Compound  Space group  Case  experimental value  Method  Remark  Result
TiO2  P42/mnm  Ta migration by the interstitial mechanism, rutile, charge +5  -  DFT-r2SCAN  r2SCAN's barrier changed by -0.34 eV from the smaller supercell to the larger, so it may not be converged in the cell's size; In r2SCAN another form that isn't compact lies up to 0.2 eV below the one that the barrier counts from  migration barrier in the (0 0 1) plane 1.29 eV; 3D migration energy Em (upper bound) 1.58 eV
strontium aluminum niobium oxide Sr4AlNbO8  P2_1/c, No. 14  Li dopant on a Sr site (Li_{Sr}), site 4e at 0.21 0.22 0.55  -  DFT-HSE06  further charges may be stable  trap level Et − Ev (+1/0) 0.08 eV; donor ionization energy (+1/0) 4.52 eV; acceptor ionization energy (0/-1) 0.81 eV; trap depth Ec − Et (0/-1) 3.80 eV
MgCN2  P63/mmc  interstitial Mg, in the growth that favours it most  -  r2SCAN with HSE06 band edges  -  formation energy (charge +2, Fermi level at VBM) -0.71 eV; formation energy (charge +1, Fermi level at VBM) 1.35 eV
lanthanum fluoride  P-3c1, No. 165  (0001) face, top layer 3 F, then F, from the bulk band edges  LaF3 (P-3c1): ionisation energy = 11.7 eV (film, ultraviolet photoemission threshold)  DFT-HSE06  -  ionization energy 10.24 eV